## In5Co2Zr4 in P2/m
PET-OMAD-S (machine-learned potential) results
average volume per atom: 19.7 Å3/atom

## MnRu3 in P4/mmm
r²SCAN results
remark: doubtful
average volume per atom: 12.8 Å3/atom

## HfSi4C3Ge2 in I-4m2
PET-OMat-S (machine-learned potential) results
average volume per atom: 15.4 Å3/atom

## zinc-blende ZnSe in F-43m, -1% axial strain in the [111] direction
Stillinger-Weber (force field) results
average volume per atom: 22.7 Å3/atom
experiment: unstrained ZnSe (F-43m): volume 22.76 Å³/atom (diffraction)

## CoTaZrSi2 in I-4m2, -2% (001) biaxial strain
GGA-PBE results
average volume per atom: 15.7 Å3/atom

## NbTaCs2O6 in P4/mmm
r²SCAN results
average volume per atom: 13.9 Å3/atom

## Ti5CN4 in R-3m
GGA-PBE results
average volume per atom: 9.7 Å3/atom

## Co3Mn in Pm-3m
r²SCAN results
remark: doubtful
average volume per atom: 11.7 Å3/atom

## KCrAsO4 in Pna21
PBE+U results
average volume per atom: 16.4 Å3/atom

## CuNb in R-3m
GGA-PBEsol results
average volume per atom: 15.1 Å3/atom

## W3Ta2S5Se5 in Cm
PBE+D3(BJ) results
average volume per atom: 19.1 Å3/atom

## WSiC2 in P3m1
GGA-PBEsol results
average volume per atom: 11.6 Å3/atom

## MnCdS2 in C2/m
GGA-PBE results
average volume per atom: 19.2 Å3/atom

## TaNbLi2O6 in R-3, R-3 configuration, 100% heteroatomic pairs
GGA-PBE results
average volume per atom: 11.5 Å3/atom

## SnNiCuAg in Pmm2, +1.5% axial strain in the [001] direction
GGA-PBE results
average volume per atom: 15.7 Å3/atom

## Bi2Cs in Fd-3m
GGA-PBEsol results
average volume per atom: 37.3 Å3/atom

## Hg2SSe in P3m1
GGA-PBEsol results
average volume per atom: 27.2 Å3/atom

## Fe5CoNi4 in P2/m
PET-OMat-S (machine-learned potential) results
average volume per atom: 11.2 Å3/atom

## FePt2Ni9 in P4/mmm, +1% uniaxial strain along [001]
GGA-PBE results
average volume per atom: 11.9 Å3/atom

## HfGeO4 in I-4m2
SevenNet-l3i5 (machine-learned potential) results
average volume per atom: 12.6 Å3/atom
experiment: HfGeO4 (I41/a): volume 10.34 Å³/atom (diffraction)

## HfSeS in P-3m1, -3% (0001) biaxial strain
PBE+D3(BJ) results
average volume per atom: 21.8 Å3/atom

## VTiO4 in I-4m2, -0.75% (001) biaxial strain
LDA results
average volume per atom: 10.6 Å3/atom

## SnSiO4 in C222_1
r²SCAN results
average volume per atom: 16.1 Å3/atom

## ScTlF4 in P4/mmm, +1% axial strain in the [001] direction
GGA-PBEsol results
average volume per atom: 17.8 Å3/atom

## SiO2 in C2
GGA-PBE results
average volume per atom: 17.5 Å3/atom
experiment: SiO2 (P3121): volume 12.56 Å³/atom (diffraction)

## GaTlSSe in P3m1
PBE+D3(BJ)-ATM results
average volume per atom: 25.8 Å3/atom

## B2 AgY
SCAN results
average volume per atom: 23.5 Å3/atom
experiment: volume 23.70 Å³/atom (diffraction)

## SnGe in P6_3/mmc
r²SCAN results
average volume per atom: 24.1 Å3/atom

## Co3Ru3WTa in P4mm
revTPSS results
average volume per atom: 12.8 Å3/atom

## H4MnO2BrCl in Cm
GGA-PBE results
average volume per atom: 15.2 Å3/atom

## Zn2STe in R3m
GGA-PBE results
average volume per atom: 24.6 Å3/atom

## Ag4ClI3 in P3m1, +1% axial strain in the [11-20] direction
PET-MAD-S 1.6+D3(BJ) (machine-learned potential) results
average volume per atom: 30.2 Å3/atom